Task: estimate the DFT (PBEsol) result for As4In2MgSn (I-42m) (remark: doubtful: the gap is so narrow that the bands may be crossed or inverted).
Answer: computed smallest direct gap 0.121 eV

Q: What does HSE06 hybrid DFT give for Ag2BrF3Pd (Amm2)?
A: The computed smallest direct gap is 2.180 eV.

Q: What does evGW@r2SCAN give for half-Heusler GePtTi (F-43m) (under uniaxial strain of +0.75% in the [110] direction)?
A: The computed smallest direct gap is 2.352 eV.

Task: estimate the r2SCANh result for BaSi16Sr7 (Pm).
Answer: computed smallest direct gap 1.323 eV

As measured, AgAlSe2 (I-42d) at ambient pressure has a band gap of 2.55 eV.
Task: estimate the HLE16 result for chalcopyrite silver aluminum selenide (I-42d) (pressurized to 1 GPa).
Answer: computed smallest direct gap 2.546 eV

Q: What does r2SCAN meta-GGA give for FrO4Rb2Ta (I-42m) (biaxially strained by +1% in the (001) plane)?
A: The computed smallest direct gap is 3.924 eV.

Task: estimate the HISS result for Ga2In2S3Se (R3m).
Answer: computed smallest direct gap 2.080 eV

Q: What does HSE06 hybrid DFT give for Cs2F6Pb (P-3m1)?
A: The computed smallest direct gap is 5.886 eV.

When Nb2O5 (orthorhombic, Pbam) is measured, the band gap is 3.5 eV.
Q: What does rVV10 give for niobium pentoxide (Pmmn)?
A: The computed smallest direct gap is 2.867 eV.

In the lab, Cd0.5Zn0.5S0.5Se0.5 (wurtzite, P63mc) shows a band gap of 2.43 eV (film, 300 K, optical transmission).
Task: estimate the N12 result for CdSSeZn (P-4m2).
Answer: computed smallest direct gap 1.232 eV

Task: estimate the optPBE-vdW result for AlGeO3 (P-31m) (pressurized to 10 GPa).
Answer: computed smallest direct gap 3.800 eV

Q: What does HSE06 hybrid DFT give for CdHg3Te4 (P-4m2)?
A: The computed smallest direct gap is 0.274 eV.

When unstrained SnS (alpha-SnS, orthorhombic Pnma) is measured, the smallest direct gap is 1.39 eV (single crystal, 27 K, spectroscopic ellipsometry).
Q: What does evGW0@r2SCAN give for α-tin monosulfide (biaxially strained by +1% in the (100) plane) (remark: doubtful: the result may owe much to the strain of another method's geometry)?
A: The computed smallest direct gap is 1.796 eV.

Q: What does HSE06 hybrid DFT give for BaSrSe2O8 (R-3)?
A: The computed smallest direct gap is 6.150 eV, the hole mass (harmonic mean over directions) is 2.792 m_e, the shear modulus (Hill average) is 17.68 GPa, the Young's modulus (Hill average) is 46.23 GPa, the elastic constant C11 is 67.12 GPa and the elastic constant C12 is 35.93 GPa.

Task: estimate the DD-RSH-CAM result for ZnN6 (C2) (+3% uniaxial strain along [100]).
Answer: computed smallest direct gap 6.943 eV

Task: estimate the r2SCAN+SOC result for FrK3Cl4 (Cmmm).
Answer: computed smallest direct gap 5.200 eV

Q: What does r2SCAN+D3(BJ) give for As2OSSe (P1) (biaxially strained by -0.8% in the (010) plane)?
A: The computed smallest direct gap is 1.141 eV.

Task: estimate the GW (G0W0 from HSE06) result for InNaS2 (P-3m1).
Answer: computed smallest direct gap 3.598 eV

Q: What does DFT-LDA give for Cs2N3I (P4/mbm) (on the lattice of Rb2N3I)?
A: The computed smallest direct gap is 4.248 eV.

Task: estimate the HSE06 hybrid DFT result for HgMg7O8 (Pmmm).
Answer: computed smallest direct gap 3.851 eV

Q: What does GLLB-SC give for GeMg2P4Si (I-4) (lattice parameters set to Mg2SnSiP4 values)?
A: The computed smallest direct gap is 2.851 eV.

Q: What does HSE06 hybrid DFT give for AsRbS2 (Cc) (biaxially strained by -1% in the (010) plane)?
A: The computed smallest direct gap is 2.848 eV.

Q: What does HSE06 hybrid DFT give for AlGa4InP6 (P3m1)?
A: The computed smallest direct gap is 1.813 eV.

Task: estimate the SCAN result for Cd2GaLiS4 (I-42m).
Answer: computed smallest direct gap 2.408 eV

Q: What does TASK give for BaMgSe2 (R3m)?
A: The computed smallest direct gap is 3.699 eV.

Task: estimate the GW (G0W0 from r2SCAN) result for CsLi2P (R-3m) (lattice parameters set to CsLi2As values).
Answer: computed smallest direct gap 1.808 eV

Q: What does r2SCAN50+SOC give for Al7As6Sb (R3m)?
A: The computed smallest direct gap is 3.515 eV.

Q: What does DFT (PBEsol) give for HgTe5Zn4 (R3m)?
A: The computed smallest direct gap is 0.424 eV.

Q: What does HSE06 hybrid DFT give for CdMgS2 (R3m) (pressurized to 3 GPa)?
A: The computed smallest direct gap is 3.107 eV.

Task: estimate the HSE06 hybrid DFT result for Al2B4N3P3 (C222) (+3% uniaxial strain along [100]).
Answer: computed smallest direct gap 1.459 eV

Q: What does DFT (PBEsol) give for Ga2SSeTe2Zn (P1)?
A: The computed smallest direct gap is 1.261 eV.

Q: What does HSE06 hybrid DFT give for YBr3 (C2/m)?
A: The computed smallest direct gap is 4.850 eV.